DFT results

Formula	Space group	Theory	Mean atomic volume [Å3/atom]	expt.
Ba6Ca2O18Se3Zn	P-3m1, No. 164	DFT-HSE06	13.3	-
AlNaS2	R-3m, No. 166	DFT-r2SCAN	17.9	-
MoB4	R-3m	r2SCAN+rVV10	8.2	-
Zr3Hg	Pm-3n	DFT-r2SCAN	21.8	volume = 21.48 Å³/atom (diffraction)
Ni3As4O8	P-421c	r2SCAN+U	12.4	-
LiNiO4P	Cmcm, No. 63	r2SCAN+U+rVV10	9.5	LiNiO4P (Pnma): volume = 9.81 Å³/atom (diffraction)
MnCo10Ga4Al5	I4/m	DFT-r2SCAN	11.5	-
rock salt NTh	-	r2SCAN+rVV10	17.2	volume = 17.01 Å³/atom (diffraction)
PdPt3S4Sn4	P-1, No. 2	r2SCAN+rVV10	19.6	-
NaTaTe2	P21/m, No. 11	r2SCAN+rVV10	24.9	-
Zn2Mn3O8	P63mc	DFT-HSE06	10.2	-
ordered Mg0.5Zn0.5S	I-42d, No. 122	DFT-r2SCAN	21.1	-
Ca3Os4Si4	I4/mmm, No. 139	DFT-r2SCAN	18.8	-
AgO3Sb	Pmma, No. 51	SCAN	13.0	AgO3Sb (Fd-3m): volume = 13.44 Å³/atom (298 K, diffraction)
B2ReTa2	Pmmn, No. 59	DFT-PBEsol	11.8	-
Ba2CaI2O2	I4/mmm, No. 139	DFT-r2SCAN	28.0	-